According to PBEsol, CoNiGeSi (Pmc21) (remark: without LO-TO splitting) has an ω$_{max}$(Γ) of 406 cm-1.

At the PBEsol level, HfTa$_{2}$Nb$_{3}$C$_{6}$ (P4mm, tetragonal) (remark: without LO-TO splitting) shows an ω$_{max}$(Γ) of 651 cm-1.

According to PBEsol, ScTaO4 (I41md) (remark: without LO-TO splitting) has an ω$_{max}$(Γ) of 832 cm-1.

According to HSE06, MgCd$_{5}$S$_{2}$Te$_{4}$ (P3m1, trigonal) (1.5 GPa) (remark: without LO-TO splitting) has an ω$_{max}$(Γ) of 377 cm-1.

According to PET-MAD-S 1.6 (machine-learned potential), Mg5ZnTe6 (P-31m) (+2% uniaxial strain along [0001], other dimensions held) (remark: without LO-TO splitting) has an ω$_{max}$(Γ) of 276 cm-1.

According to PBEsol, TeSeO6 (R-3) (+1.2% uniaxial strain along [0001]) (remark: without LO-TO splitting) has an ω$_{max}$(Γ) of 727 cm-1.

According to PBEsol, Cd$_{7}$Sn (Fm$\bar{3}$m, cubic) (remark: without LO-TO splitting) has an ω$_{max}$(Γ) of 135 cm-1.

According to LDA, Si$_{5}$CGe$_{4}$ (I$\bar{4}$m2, tetragonal) (12 GPa) (remark: without LO-TO splitting) has an ω$_{max}$(Γ) of 599 cm-1.

According to PBEsol, TaMn$_{4}$Ru (F$\bar{4}$3m, cubic) ((111)-plane biaxial strain: -2%) (remark: without LO-TO splitting) has an ω$_{max}$(Γ) of 337 cm-1.

At the r2SCAN level, RuPSe (P2$_{1}$/c, monoclinic) (remark: without LO-TO splitting) shows an ω$_{max}$(Γ) of 382 cm-1.

According to r2SCAN, Al$_{4}$PAs$_{3}$ (Pmm2, orthorhombic) (remark: without LO-TO splitting) has an ω$_{max}$(Γ) of 419 cm-1.

At the r2SCAN level, CdHg$_{3}$Zn$_{4}$Te$_{8}$ (P3m1, trigonal) (remark: without LO-TO splitting) shows an ω$_{max}$(Γ) of 192 cm-1.

At the PBEsol level, AuCuHgSiS$_{4}$ (I$\bar{4}$, tetragonal) (remark: without LO-TO splitting) shows an ω$_{max}$(Γ) of 478 cm-1.

At the r2SCAN level, La$_{3}$InS (Pm$\bar{3}$m, cubic) (remark: without LO-TO splitting) shows an ω$_{max}$(Γ) of 353 cm-1.

According to PBEsol, BaSrTa2N2S4 (I4mm) (remark: without LO-TO splitting) has an ω$_{max}$(Γ) of 944 cm-1.

At the PET-OMat-S (machine-learned potential) level, TlGeI$_{3}$ (R$\bar{3}$, rhombohedral) (remark: without LO-TO splitting) shows an ω$_{max}$(Γ) of 147 cm-1.

At the PET-OMat-S (machine-learned potential) level, Rb$_{2}$PtSe$_{2}$ (Immm, orthorhombic) ((100)-plane biaxial strain: +2.4%) (remark: without LO-TO splitting) shows an ω$_{max}$(Γ) of 202 cm-1.

At the PET-MAD-S 1.6 (machine-learned potential) level, TaNbN$_{2}$ (Pmm2, orthorhombic) (remark: without LO-TO splitting) shows an ω$_{max}$(Γ) of 647 cm-1.

According to MACE-MPA-0 (machine-learned potential), Sn$_{5}$Ge$_{2}$Si$_{3}$ (Imm2, orthorhombic) (remark: without LO-TO splitting) has an ω$_{max}$(Γ) of 353 cm-1.

According to r2SCAN, disilicon dinitride oxide (Cmc2$_{1}$, orthorhombic) ((100)-plane biaxial strain: +0.8%) (remark: without LO-TO splitting) has an ω$_{max}$(Γ) of 1084 cm-1.

According to PBEsol, cubic sodium thioantimonate (remark: without LO-TO splitting) has an ω$_{max}$(Γ) of 370 cm-1.

At the PBEsol level, NbCo$_{2}$Cu (Fm$\bar{3}$m, cubic) ((001)-plane biaxial strain: -1.5%) (remark: without LO-TO splitting) shows an ω$_{max}$(Γ) of 255 cm-1.

According to MACE-MPA-0 (machine-learned potential), Sc3Hf2AlRh6 (Immm) (remark: without LO-TO splitting) has an ω$_{max}$(Γ) of 261 cm-1.

At the HISS+SOC level, Mg2PbZnSe4 (I-42m) (remark: without LO-TO splitting) shows an ω$_{max}$(Γ) of 270 cm-1.

At the SevenNet-l3i5 (machine-learned potential) level, ScPt$_{5}$S (P4/mmm, tetragonal) (remark: without LO-TO splitting) shows an ω$_{max}$(Γ) of 273 cm-1.

According to r2SCAN, K$_{2}$HfTeO$_{6}$ (Fm$\bar{3}$m, cubic) (-1.2% uniaxial strain parallel to [001]) (remark: without LO-TO splitting) has an ω$_{max}$(Γ) of 864 cm-1.

At the r2SCAN level, cubic titanium carbide (+1% uniaxial strain parallel to [110]) (remark: without LO-TO splitting) shows an ω$_{max}$(Γ) of 516 cm-1.

At the PBEsol level, Ruddlesden-Popper Ba$_{2}$ZrO$_{4}$ (I4/mmm, tetragonal) (remark: without LO-TO splitting) shows an ω$_{max}$(Γ) of 532 cm-1.

According to PBEsol, KN3 (R-3m) (+4.5% shear strain between [1-100] and [11-20]) (remark: without LO-TO splitting) has an ω$_{max}$(Γ) of 2134 cm-1. Experimentally, unstrained KN3 (I4/mcm) has a highest zone-centre phonon of 2030 cm⁻¹ (powder, IR spectroscopy).

According to PET-MAD-S 1.6 (machine-learned potential), LiSrRhF$_{6}$ (P312, trigonal) (remark: without LO-TO splitting) has an ω$_{max}$(Γ) of 532 cm-1.

According to GFN1-xTB (tight binding), In2Al2P3As (P-4m2) (remark: without LO-TO splitting) has an ω$_{max}$(Γ) of 370 cm-1.

At the PET-OMAD-S (machine-learned potential) level, LaSc$_{2}$Ga$_{3}$ (P4/mmm, tetragonal) ((001)-plane biaxial strain: -0.8%) (remark: without LO-TO splitting) shows an ω$_{max}$(Γ) of 214 cm-1.